- rammelsbergite (NiAs2), under biaxial strain of +0.8% in the (001) plane: PET-MAD-S 1.6 (machine-learned potential) atomic volume 16 Å^3/atom [experiment: unstrained NiAs2 (Pnnm): volume = 16.29 Å³/atom (diffraction)]